1. ordered Ti0.5Hf0.5O2 (#65): PW91 calculated lowest direct bandgap 2.219 eV
2. Pb2OFCl (#67), (001) biaxial strain, ε = +1.6%: PBE calculated lowest direct bandgap 2.836 eV
3. ordered In0.5Al0.5N (#156), uniaxial strain ε = +0.5% along [0001]: GW (G₀W₀@PBE) calculated lowest direct bandgap 1.738 eV; vs expt.: In0.5Al0.5N (alloy, wurtzite, P63mc): optical gap = 2.56 eV (film, sputtered on sapphire, degenerate n-type 10^20-10^21 cm-3, Burstein-Moss shifted)
4. GaAl3O6 (Cm), +1.5% biaxial strain in the (001) plane: PBE calculated lowest direct bandgap 3.814 eV; vs expt.: GaAl3O6 (alloy, R-3c): band gap = 7.88 eV (film, XPS energy-loss onset)
5. HfSnSiO6 (#3), uniaxial strain ε = +1.5% along [010]: HSE06@PBE calculated lowest direct bandgap 5.340 eV
6. rhombohedral perovskite potassium metaniobate, uniaxial strain ε = -1% along [0001]: GW (G₀W₀@PBE) calculated lowest direct bandgap 4.692 eV
7. lanthanum orthoniobate (LaNbO4) (#65), cell parameters taken from YNbO4: PBE calculated lowest direct bandgap 2.455 eV; vs expt.: LaNbO4 (C2/c): optical gap = 4.35 eV (from a fit that allows for excitons, at an unstated temperature, by diffuse reflectance, on a powder)
8. ZrCo2SrO6 (#123), at 12 GPa: PW91+U calculated lowest direct bandgap 1.077 eV
9. PbZrBa2O6 (#123): HSE06@PBE calculated lowest direct bandgap 3.586 eV
10. ordered Zr0.5Ti0.5O2 (#119): r2SCAN calculated lowest direct bandgap 2.885 eV; vs expt.: Zr0.5Ti0.5O2 (alloy, Pbcn): band gap = 3.65 eV (diffuse reflectance at room temperature)
11. cubic calcium hafnium oxide: PBE calculated lowest direct bandgap 3.992 eV
12. MoSnS4 (#187), at 0.5 GPa: PBE+D3(BJ) (remark: doubtful: the gap is so narrow that the bands may be crossed or inverted) calculated lowest direct bandgap 1.169 eV